Calculated properties

When BaMgAg2 (space group R-3m, No. 166) is calculated with HSE12s, the mean density of states in a window of roughly ±0.2 eV centred on EF is 0.499 states/eV per atom and the Fermi-surface average of vF is 6.759 10⁵ m/s.
We ran r²SCAN on MgGa2S3Se (space group P1) and found that its static εr is 8.
We ran r2SCAN+SOC on rock-salt ScSe (space group Fm-3m) and found that its mean density of states in a window of roughly ±0.2 eV centred on EF is 0.606 states/eV per atom.
We ran PET-OMat-S (machine-learned potential) on NiSnGe (space group F-43m, No. 216) and found that its formation energy per atom is -0.1 eV/atom.
When VPd2Zn (space group Cmmm, No. 65) is calculated with HSE06, the cell volume per atom is 14 Å³/atom.
When Ni2PdInSn2 (space group Imma, No. 74) is calculated with r²SCAN, the mean density of states in a window of roughly ±0.4 eV centred on EF is 0.383 states/eV per atom, the frequency of the highest optical mode at Γ in the computed cell is 243.2 cm^-1 and the enthalpy of mixing ΔH_mix from the P6/mmm end members Ni3InSn2 and Pd3InSn2 is 24.61 meV/atom.
We ran r²SCAN on Na2Rh (space group Fm-3m, No. 225) (3 GPa) and found that its cell volume per atom is 22 Å³/atom.
When PTaO4 (space group Cm, No. 8) is calculated with PBEsol, the cell volume per atom is 13 Å³/atom.
When Zn4IrCu (space group I4/mmm) is calculated with rev-vdW-DF2, the formation energy per atom is -0.2 eV/atom.
We ran HSE06 on Cs2H2SSe (space group Pm, No. 6) and found that its computed bandgap is 3.9 eV.
We ran r²SCAN on B2NP (space group R3m, No. 160) (+3% biaxial strain parallel to (10-10)) and found that its cell volume per atom is 9 Å³/atom.
When In2Sc5TiAg4 (space group I4/mmm, No. 139) is calculated with SevenNet-0 (machine-learned potential) (remark: doubtful: it relaxed to a cell whose proportions differ from the given one's by over 8%), the S-wave velocity of the polycrystalline material is 1.458 km s⁻¹ and the elastic Debye temperature θD is 179.2 K.
We ran HSE06 on ZrMoZn4 (space group F-43m) (+0.5% biaxial strain in the (111) plane) (remark: without LO-TO splitting) and found that its top zone-centre optical mode is 318 cm^-1.
When SrIn2I4 (space group C2/m, No. 12) is calculated with r²SCAN, the unit cell dimension a is 15.70 angstrom, the b lattice parameter is 4.784 angstrom, the lattice parameter c is 10.55 angstrom, the density is 4.409 g/cm^3, the mean nearest-neighbour distance is 3.275 angstrom and the β (conventional cell) is 128.3 deg.
We ran PBEsol on magnetite (Fe3O4) (space group Fd-3m) (-3% uniaxial strain along [001]) (remark: doubtful) and found that its cell volume per atom is 9 Å³/atom. Measurements on unstrained Fe3O4 (Fd-3m) find a volume of 10.58 Å³/atom (diffraction).
We ran r²SCAN on ordered WSi0.5Ge1.5 (space group Amm2, No. 38) and found that its e-ph coupling constant is 0.101 and its electron mean free path λ (300 K) is 29.71 nm.